Computed values

[DFT (r2SCAN)] CsPb4LaF12 (C2/m): atomic volume = 18.2 Å³/atom
[DFT (r2SCAN)] ZnO (P63mc): atomic volume = 11.8 Å³/atom
[r2SCAN+rVV10] LiY2Ru (P4/mmm): atomic volume = 23.5 Å³/atom
[r2SCAN+rVV10] RbI5 (Cc): atomic volume = 44.5 Å³/atom
[r2SCAN+rVV10] PbFCl-type SrClF: atomic volume = 19.4 Å³/atom; vs observed: volume = 19.74 Å³/atom (diffraction)
[DFT (r2SCAN)] NaF (P63/mmc): atomic volume = 12.2 Å³/atom; vs observed: NaF (Fm-3m): volume = 12.44 Å³/atom (303 K, diffraction)
[r2SCAN+rVV10] BaTa2O6 (P4/mmm): atomic volume = 14.1 Å³/atom
[r2SCAN+U] K4FeCrO8 (Cm): atomic volume = 16.6 Å³/atom
[DFT (r2SCAN)] HoNi4As2 (P42/mnm): atomic volume = 13.7 Å³/atom
[DFT (r2SCAN)] MgZnO2 (R-3m): atomic volume = 9.5 Å³/atom
[DFT (r2SCAN)] ThFe2Ge2 (I4/mmm): atomic volume = 17.6 Å³/atom
[DFT (r2SCAN)] TaCo2Ni (R-3m): atomic volume = 11.8 Å³/atom